Calculated properties

Q: What does DFT (LDA) give for AlBP₂ in R3m?
A: The volume is 15.7 Å³/atom.

Q: What does HSE06@PBE give for YAlN₂ in P3m1?
A: The calculated band gap is 2.89 eV.

Task: estimate the RPBE result for beta-brass (CuZn) (P = 12 GPa).
Answer: mean Fermi velocity 13.55 10⁵ m/s, Drude plasma energy (mean over directions) 9.768 eV and resistivity times mean free path, ρλ (mean over directions) 7.043 10⁻¹⁶ Ω m²

Task: estimate the DFT-PBEsol result for layered α-LiAlO₂ (strained +1.12% in shear between [0001] and [11̄00]).
Answer: mean distance to the nearest neighbour 1.957 Å, shortest distance from Li to its first shell of neighbours 2.085 Å and longest distance from Li to its first shell of neighbours 2.112 Å

Task: estimate the DFT-PBEsol result for Nb₂TaRu₃ in P4/mmm (remark: without LO-TO splitting).
Answer: highest zone-center phonon 213 cm-1

Task: estimate the DFT (r2SCAN) result for CaCN₂ in R3̄m (+1.5% (0001) biaxial strain).
Answer: energy relative to the unstrained cell 1.904 meV/atom and mean in-plane stress, positive in tension 1.639 GPa

Q: What does MEAM (force field) give for Pd (+1.2% uniaxial deformation along [001])?
A: The energy relative to the unstrained cell is 0.556 meV/atom and the uniaxial stress, positive in tension is 1.030 GPa.

Task: estimate the PET-OMat-S+D3(BJ) (machine-learned potential) result for CsZnPS₄ in I4̄ (remark: without LO-TO splitting).
Answer: highest zone-center phonon 491 cm-1

Task: estimate the DFT-PBEsol result for CsCl-type YAu.
Answer: formation energy -0.87 eV/atom

Task: estimate the DFT-PBEsol result for Sc₂GaN₃ in I4/mmm (-3% uniaxial deformation along [001]).
Answer: electron effective mass 0.25 m_e

Task: estimate the DFT-PBEsol result for WVN in P4/nmm.
Answer: resistivity times mean free path, ρλ (in the basal plane) 5.848 10⁻¹⁶ Ω m², resistivity times mean free path, ρλ (along c) 48.74 10⁻¹⁶ Ω m², Poisson's ratio (Hill average) 0.287, longitudinal speed of sound in a polycrystal 6.538 km/s, transverse speed of sound in a polycrystal 3.575 km/s and elastic Debye temperature 535.8 K

Q: What does PET-OMat-S (machine-learned potential) give for ZnSiN₂ in P3m1 (+1% (0001) biaxial strain)?
A: The volume is 10.9 Å³/atom.

Task: estimate the DFT-PBEsol result for half-Heusler MgPtSb.
Answer: volume 20.6 Å³/atom

Task: estimate the RPBE result for GeC in R3̄m (+2.4% strain along [0001], no Poisson relaxation).
Answer: hole mass (harmonic mean over directions) 0.267 m_e, energy relative to the unstrained cell 7.924 meV/atom and uniaxial stress, positive in tension 8.129 GPa

Task: estimate the PET-OMAD-S (machine-learned potential) result for KTaO3 in Pm-3m (at 6 GPa) (remark: without LO-TO splitting).
Answer: highest zone-center phonon 568 cm-1
Experimentally, KTaO3 (Pm-3m) at ambient pressure has a highest zone-centre phonon of 543 cm⁻¹ (powder, 300 K, infrared reflectivity).

Task: estimate the DFT-PBEsol result for OsO₂ in P4₂/mnm (P = 15 GPa).
Answer: density of states within about 0.2 eV of the Fermi level 0.425 states/eV per atom, Drude plasma energy (mean over directions) 3.615 eV, Drude plasma energy (in the basal plane) 3.666 eV, Drude plasma energy (along c) 3.513 eV, resistivity times mean free path, ρλ (mean over directions) 14.77 10⁻¹⁶ Ω m² and resistivity times mean free path, ρλ (in the basal plane) 14.36 10⁻¹⁶ Ω m²

Q: What does DFT-PBE give for A15 Nb₃Sn?
A: The volume is 18.8 Å³/atom.
In experiments on it, the volume is 18.42 Å³/atom (diffraction).

Q: What does DFT-PBEsol give for half-Heusler ScNiSb in F4̄3m (+1% (111) biaxial strain)?
A: The energy relative to the unstrained cell is 2.477 meV/atom and the mean in-plane stress, positive in tension is 2.233 GPa.

Task: estimate the HSE06@PBE result for K₂Te in Fm3̄m.
Answer: calculated smallest direct gap 2.896 eV

Q: What does DFT (r2SCAN) give for Cs₂HgO₂ in I4/mmm?
A: The calculated band gap is 2.54 eV.

Q: What does GLLB-SC give for CaMg₂Sb₂ in P3̄m1?
A: The hole mass (harmonic mean over directions) is 0.266 m_e.

Task: estimate the DFT-PBEsol result for ZrNb₃C₄ in Pm3̄m.
Answer: volume 11.4 Å³/atom

Q: What does DFT-PBE give for CaF₂ in Fm3̄m (P = 2 GPa)?
A: The electron effective mass is 0.56 m_e.

Task: estimate the DFT (r2SCAN) result for ordered In₀.₅Ga₀.₅N in R3̄m (-2% (0001) biaxial strain).
Answer: calculated smallest direct gap 1.320 eV
Experiment gives In0.5Ga0.5N (alloy, wurtzite, P63mc) a band gap of 1.75 eV (film, 295 K, optical absorption).

Task: estimate the DFT-PBE result for Y₂BiAs in P4/mmm.
Answer: density of states within about 0.4 eV of the Fermi level 0.125 states/eV per atom, highest zone-centre vibration of the computed cell 182.9 cm⁻¹ and energy of mixing from YAs and YBi in the Fm-3m structure 90.46 meV/atom

Task: estimate the r²SCAN+D3(BJ) result for zincblende BeS in F4̄3m (P = 3 GPa).
Answer: hole mass (harmonic mean over directions) 0.457 m_e

Q: What does HSE06@PBE give for ordered In₀.₅Al₀.₅P₀.₅As₀.₅ in P3m1 ((0001) plane strained biaxially by +1.5%, remaining dimensions unchanged)?
A: The calculated band gap is 1.80 eV.

Task: estimate the PET-MAD-S 1.6 (machine-learned potential) result for Ga₂AlN₃ in I4̄m2 (+0.5% (001) biaxial strain).
Answer: energy relative to the unstrained cell 0.473 meV/atom and mean in-plane stress, positive in tension 1.363 GPa

Task: estimate the DFT-PBE result for Hf2TiZrN4 in I-4m2.
Answer: formation energy -1.78 eV/atom

Q: What does PW91 give for α-Zr?
A: The density of states within about 0.2 eV of the Fermi level is 1.024 states/eV per atom.

Q: What does DFT (r2SCAN) give for Heusler ZrCu₂Al in Fm3̄m?
A: The volume is 15.0 Å³/atom.

Task: estimate the DFT-PBEsol result for HfWN₂ in P6̄m2.
Answer: elastic constant C13 164.9 GPa, elastic constant C33 642.9 GPa, elastic constant C44 200.3 GPa, Drude plasma energy (mean over directions) 1.891 eV, Drude plasma energy (in the basal plane) 2.237 eV and Drude plasma energy (along c) 0.849 eV